Calculated properties

Task: estimate the GGA-PBEsol result for a (110)-oriented surface of AlNbRh2 [P4/mmm] (film 6.1 angstroms in thickness).
Answer: surface energy 2.54 J/m²

Q: What does MS-B86bl give for a thin (111)-oriented layer of H2Ta (approx. thickness 10 Å, N instead of the outermost H)?
A: The work function is 4.96 eV.

Q: What does DFT-LDA give for the (001) surface of Ni5GeAs2 [Immm] (16.8 Å film)?
A: The density of states within about 0.2 eV of the Fermi level is 0.621 states/eV per atom.

Q: What does GGA-PBEsol give for In3O14ScSi4 [R-3m]?
A: The electron effective mass is 0.33 electron masses.

Task: estimate the GGA-PBEsol result for Al5Ni4Rh [P4/mmm].
Answer: elastic constant C33 233.4 GPa, elastic constant C44 125.5 GPa, Poisson's ratio (Hill average) 0.302, longitudinal speed of sound in a polycrystal 6.670 km/s, transverse speed of sound in a polycrystal 3.555 km/s and elastic Debye temperature 515.9 K

Q: What does GGA-PBEsol give for P substituting for O (site 1 of 6) in CoI2O6 [P21] (1 in 24)?
A: The net spin moment of the cell is 11 μB and the largest spin moment on one atom is 2.489 μB.

Q: What does optB88-vdW give for the Re_{Nb} defect in wolframite InNbO4 (1/4 substitution)?
A: The theoretical widest gap near the Fermi level is 2.209 eV and the theoretical gap between filled and empty levels is 0.286 eV.

Q: What does GGA-PBEsol give for Pr2Ni2ON3 [Fmmm]?
A: The density is 8.280 g/cm³, the mean distance to the nearest neighbour is 2.027 Å, the lattice constant a is 6.419 Å, the lattice constant b is 7.536 Å, the lattice constant c is 7.582 Å and the mean distance from O to its 2 nearest neighbours is 1.937 Å.

Q: What does GGA-PBEsol give for the neutral Vac_{Zr} defect (17-fold site) in NSn3Zr5 [P63/mcm] (pure-element reservoirs, 36-atom supercell)?
A: The formation energy is 3.48 eV.

Q: What does r2SCAN meta-GGA give for a (010)-oriented surface of GeSe [Imm2] (film 15.8 angstroms in thickness)?
A: The electron affinity is 4.45 eV.
Measurements on GeSe (Pnma) find an electron affinity of 4.27 eV (ionisation energy less the band gap).

Q: What does r²SCAN0 give for Ca6HfS3Se5 [Fmm2] (remark: doubtful: it includes the strain energy of another functional's geometry)?
A: The energy of mixing from Ca6HfS8 and Ca6HfSe8 in the Fm-3m structure is 9.014 meV/atom.

Q: What does rev-vdW-DF2 give for GeSSe [P21/c]?
A: The electron effective mass is 0.61 electron masses.

Task: estimate the r2SCAN meta-GGA result for a (0001)-oriented surface of D019 Ni3Sn (film 6.3 angstroms in thickness).
Answer: mean distance to the nearest neighbour 2.532 Å, distance between the film's outermost nuclei 4.537 Å and shortest distance between two atoms 2.505 Å

Task: estimate the GGA-PBEsol result for CaLa [P4/nmm].
Answer: volume 37.4 Å³ per atom

Q: What does r²SCAN+SOC give for AgScZn2 [Fm-3m] (remark: doubtful: it includes the strain energy of another functional's geometry)?
A: The formation energy is -0.29 eV per atom.

Q: What does r2SCAN meta-GGA give for a neutral Si interstitial in SnGe10Si [Cm] (36-atom cell)?
A: The largest shift of a host atom is 0.206 Å.

Task: estimate the r2SCAN meta-GGA result for a (101)-oriented surface of In4Pd5Zr [P4/mmm] (film 13.0 angstroms in thickness).
Answer: density of states within about 0.2 eV of the Fermi level 0.454 states/eV per atom

Task: estimate the evGW0@r²SCAN result for the neutral Al_{Y} defect in AlInN3Y [P21] (calculated in a cell of 36 atoms).
Answer: theoretical widest gap near the Fermi level 2.826 eV and theoretical gap between filled and empty levels 2.826 eV

Q: What does HSE06 hybrid DFT give for the Pb_{Ga} defect (site 3 of 3) in Al3Ba2Ga4Mg [C222] (1/12 substitution)?
A: The substitution energy is 0.13 eV.

Task: estimate the HSE06 hybrid DFT result for CoNi5 [Cmmm].
Answer: density of states within about 0.2 eV of the Fermi level 0.352 states/eV per atom, spin polarisation near the Fermi level -45.24 % and largest spin moment on one atom 2.161 μB

Q: What does GGA-PBEsol give for C2Ge4SiSn [Pm] (remark: doubtful)?
A: The density of states within about 0.4 eV of the Fermi level is 0.285 states/eV per atom.

Task: estimate the r2SCAN meta-GGA result for a neutral Ag vacancy in BaAgBi [P-6m2] (24-atom cell).
Answer: mean outward shift of the defect site's first shell of neighbours -0.086 Å and largest shift of a host atom 0.086 Å

Q: What does r2SCAN meta-GGA give for the Li_{Pd} defect (4-fold site) in Ga2Pd7Sc [I4/mmm] (14.3% Li doping)?
A: The lattice constant a is 4.025 Å, the lattice constant c is 19.92 Å, the mean distance from the doped site to its 4 nearest neighbours is 2.547 Å and the change in volume per atom is 0.537 %.

Q: What does optB88-vdW give for the Cd_{Ga} defect in Ga4GeSb2Te [I-42m] (1/16 substitution) (remark: doubtful: it includes the strain energy of another functional's geometry)?
A: The substitution energy is 0.62 eV.